DFT results

revPBE run on GdB6 (Pm-3m) finished: Gd spin moment = 6.78 Bohr magnetons [observed: ordered moment 6.9 μB (for Gd, neutron diffraction)]